DFT results

## BiSe4V (Cm), under an applied pressure of 1 GPa
r2SCAN+rVV10 results
total magnetic moment per atom: 0.11 μB/atom

## CuFeO8W2 (C2/c)
r2SCAN results
total magnetic moment per atom: 0.42 μB/atom

## Ba2O6RuTi (Amm2)
HSE06 results
remark: doubtful
total magnetic moment per atom: 0.20 μB/atom

## FeKO8W2 (P-3m1)
PBE+U results
total magnetic moment per atom: 0.00 μB/atom

## epsilon-LiO5V2
LDA results
total magnetic moment per atom: 0.00 μB/atom

## AlCoPt2 (P3m1), under an applied pressure of 10 GPa
PBEsol results
total magnetic moment per atom: 0.30 μB/atom

## kagome FeSn (P6/mmm)
LDA results
remark: not the ground state
total magnetic moment per atom: 0.91 μB/atom

## KO4TeV (P63)
r2SCAN results
total magnetic moment per atom: 0.28 μB/atom

## CrLaO2S (P4/mmm), with the lattice vectors of LaTiO2S
PBEsol results
total magnetic moment per atom: 0.59 μB/atom

## BiCr4LiO8 (Imm2)
PBEsol results
total magnetic moment per atom: 0.00 μB/atom

## Co6PdNi (Pm), -4.5% biaxial strain in the (001) plane, other dimensions held
PBEsol results
total magnetic moment per atom: 1.31 μB/atom

## Mn3CuN (P-4m2)
PBE results
total magnetic moment per atom: 0.00 μB/atom

## Zr4CoSb (P4/mcc)
PBE results
total magnetic moment per atom: 0.00 μB/atom

## SrCr2Ga2 (F222)
PBE results
total magnetic moment per atom: 0.00 μB/atom

## FeNaO2 (C2/m), +1% [001] uniaxial strain
r2SCAN results
total magnetic moment per atom: 0.00 μB/atom
measured: unstrained FeNaO2 (R-3m): saturation moment per atom 1.25 μB (in a saturating field, pulsed-field magnetization to 25 T)

## Co2NiSn (Fm-3m)
LDA results
total magnetic moment per atom: 0.48 μB/atom